Calculated properties

Hf₂PSe₂ [R-3m] by BEEF-vdW -> lowest zone-center optical phonon frequency (negative if imaginary) 72.06 cm⁻¹
Mg₃La₃CuAu₂Zn₃ [Imm2] by PBEsol -> formation energy -0.41 eV per atom
MgYPtGe₂ [I-4m2] by HSE06 -> V/N 18.6 Å³/atom
ζ′-Au₅Sn by HSE06 -> V/N 18.4 Å³/atom; vs expt.: volume 17.88 Å³/atom (diffraction)
B2CO [I-42d] by vdW-DF2 -> V/N 6.7 Å³/atom
MoBr₆ [R-3], at 2 GPa by r²SCAN+rVV10 -> V/N 26.3 Å³/atom
BaCaSe2 [P4/mmm] by PBEsol -> V/N 30.9 Å³/atom
La₂Ag₂Al [Immm], on the lattice of Ca2Ag2Al by r2SCAN -> density of states within about 0.2 eV of the Fermi energy 0.919 states/eV per atom
Cu₄Sn [I4/m], -0.8% biaxial strain in the (001) plane by PBEsol -> calculated band-gap energy 0.00 eV
Al3Ga2Sb2As3 [Cm], +1% biaxial strain in the (001) plane by r2SCAN (remark: without LO-TO splitting) -> ω_max(Γ) 349 cm⁻¹
SiGe₄C [P3m1], at 4.5 GPa by vdW-DF3-opt2 -> density of states within about 0.2 eV of the Fermi energy 0.092 states/eV per atom
LaFe₂Ge₂ [I4/mmm], -0.8% uniaxial strain along [100] by r2SCAN -> V/N 17.1 Å³/atom
Nb₄InB₂P [P-6m2] by LDA -> calculated band-gap energy 0.00 eV
K4SnGeSe2Te2 [Pm] by r2SCAN -> d_avg (Ge site to first-shell neighbours) 2.399 Å
SrZn₂GaSi [I4mm], +2.4% uniaxial strain along [100], other dimensions held by MACE-MPA-0 (machine-learned potential) -> lowest zone-center optical phonon frequency (negative if imaginary) 54.36 cm⁻¹
PbWF6 [R-3] by PBEsol -> density of states within about 0.2 eV of the Fermi energy 1.796 states/eV per atom, G_Hill 4.58 GPa, Young's modulus (Voigt–Reuss–Hill average) 11.06 GPa, second-order elastic constant C11 8.25 GPa, second-order elastic constant C12 1.58 GPa, second-order elastic constant C13 8.42 GPa